DFT results

Bi2CrSc6 (space group P-62m, #189); DFT-r2SCAN; net magnetic moment 0.10 μB per atom
CaSeBr (space group C2/m, #12); r2SCAN+rVV10; electron density of states mass 2.8 m_e; effective density of conduction states at 300 K 1.2e+20 per cm³; distance to the next conduction band 1.61 eV; hole mass 1.2 m_e; hole density of states mass 2.8 m_e; effective density of valence states at 300 K 1.2e+20 per cm³
Rh2Y6Te3S (space group C2/m, #12); r2SCAN+rVV10; colour CIELAB (L*) 66; colour CIELAB (a*) -3; colour CIELAB (b*) -5; colour CIELAB (C*) 6
La4Ir3Ga16 (space group P4/mmm); DFT-r2SCAN; colour CIELAB (L*) 80; colour CIELAB (a*) 0.00; colour CIELAB (b*) 3; colour CIELAB (C*) 3
SrAu2GaAl (space group P4/nmm); DFT-r2SCAN; resistivity times mean free path along worst axis 30.9 ×10⁻¹⁶ Ω m²
Ir2MnNb (space group P4/mmm, #123); r2SCAN + spin-orbit coupling; magnetic anisotropy constant 5.93 MJ/m³; magnetic anisotropy energy 2.2 meV per magnetic atom
BiZnCa2Sb (space group Cmc21, #36), 121Sb Mössbauer spectrum; r2SCAN+rVV10; isomer shift against InSb (Sb) 1.18 mm/s; quadrupole coupling (Sb) -6.50 mm/s; field gradient Vzz (Sb) 14.8 ×10²¹ V/m²; field gradient's asymmetry (Sb) 0.77
PuFeTlO6 (space group C2/c, #15); r2SCAN+U; energy above hull 156 meV/atom; density 8.32 g/cm³
MoO2IBr (space group Cc, #9); r2SCAN+rVV10; volume 23.5 Å³ per atom
Au8Cu2Hf (space group C2/m, #12); DFT-r2SCAN; quadrupole coupling size (Cu) 1.69 MHz; highest NQR line (Cu) 0.933 MHz
lithium thioantimonite (space group Pna21, #33); DFT-r2SCAN; gap slope with pressure -25.4 meV/GPa; computed gap slope with log volume 0.70 eV; computed least direct gap slope with log volume 0.76 eV; hydrostatic bulk modulus 27.6 GPa
Ca2Al3Si4 (space group Cmc21); DFT-r2SCAN; mean Bader charge (Ca) 1.32 e; mean Bader charge (Al) 0.86 e; mean Bader charge (Si) -1.30 e
CoNiNa2F8 (space group Cmmm, #65); r2SCAN+U; nearest neighbours (Ni–F) 1.77 Å; nearest neighbours (Co–F) 1.81 Å; nearest neighbours (Na–F) 2.22 Å
C20H12ClFO2S (space group P-1); r2SCAN+rVV10; distance to the next valence band 0.36 eV
Al3Pd (space group P21/m, #11); DFT-r2SCAN; plasma frequency 5.37 eV; rms Fermi velocity 7.89 ×10⁵ m/s; resistivity times mean free path 14.8 ×10⁻¹⁶ Ω m²; lowest plasma frequency 4.24 eV; highest plasma frequency 6.77 eV; resistivity times mean free path along best axis 9.77 ×10⁻¹⁶ Ω m²
CsAu(IO3)4 (space group C2); DFT-HSE06; computed band gap 3.71 eV [lab value: band gap = 2.6 eV]
ZrYSe3 (space group C2, #5); r2SCAN+rVV10; nearest neighbours (Zr–Se) 2.70 Å; nearest neighbours (Y–Se) 2.79 Å
NbHfCe2N5 (space group Cmc21, #36); DFT-r2SCAN; volume 13.8 Å³ per atom
AlBa3N3 (space group P21/c, #14); DFT-r2SCAN; distance to the next valence band 0.00 eV
NaHgAsO4 (space group Cmcm); DFT-r2SCAN; mean Bader charge (Na) 0.90 e; mean Bader charge (Hg) 1.09 e; mean Bader charge (As) 2.79 e; mean Bader charge (O) -1.19 e
MnZn2 (space group I41/amd); DFT-r2SCAN; electrons per atom (filled shells, Mn 3d) 5.9; band centre from the Fermi level (filled shells, Mn 3d) -2.73 eV; electrons per atom (filled shells, Zn 3d) 10; band centre from the Fermi level (filled shells, Zn 3d) -7.65 eV
CuPd2 (space group I4/mmm, #139); DFT-r2SCAN; permittivity at 633 nm (ε1) -12; permittivity at 633 nm (ε2) 17
In2Co3Ge2 (space group C2/m, #12); DFT-r2SCAN; formation energy 0.08 eV per atom
Sr3PbTe4 (space group P4/mmm); DFT-r2SCAN; r2SCAN gap without the coupling 1.68 eV
Co3Li2O6 (space group Cc, #9); r2SCAN+U shifted to the HSE06 gap; refractive index at long wavelengths 2.41; electronic permittivity 5.83; refractive index at 589 nm 2.62; birefringence at long wavelengths 0.351; birefringence at 589 nm 0.444; onset of direct absorption at 1 per μm 2.71 eV
SnGa5Ca2 (space group Cmcm, #63); DFT-r2SCAN; electrons per atom (filled shells, Ga 4s) 1.1; band centre from the Fermi level (filled shells, Ga 4s) -6.77 eV; electrons per atom (filled shells, Ga 4p) 2.3; band centre from the Fermi level (filled shells, Ga 4p) -3.60 eV; electrons per atom (filled shells, Sn 5s) 1.3; band centre from the Fermi level (filled shells, Sn 5s) -7.88 eV
Cu3AsSe3S (space group Cm); DFT-r2SCAN; formation energy -0.21 eV per atom
IrRuYGe2 (space group I-4m2, #119); DFT-r2SCAN; interband ε2 (0.5 eV) 12; interband ε2 (0.75 eV) 25; interband ε2 (1 eV) 19; interband ε2 (1.25 eV) 11; interband ε2 (1.5 eV) 11; interband ε2 (2 eV) 15
K2Cu(C2O4)2·4H2O (space group P21/c, #14); r2SCAN+rVV10; volume 10.4 Å³ per atom
PbPdPu (space group P63/mmc, #194); DFT-r2SCAN; states at Fermi level with spin-orbit coupling 0.74 per eV per atom
Y7CuS5 (space group Cmcm); DFT-r2SCAN; plasma frequency 2.83 eV; rms Fermi velocity 3.65 ×10⁵ m/s; resistivity times mean free path 24.1 ×10⁻¹⁶ Ω m²; lowest plasma frequency 2.30 eV; highest plasma frequency 3.32 eV; resistivity times mean free path along best axis 18.1 ×10⁻¹⁶ Ω m²
double perovskite OsMgBa2O6; DFT-r2SCAN; formation energy -2.46 eV per atom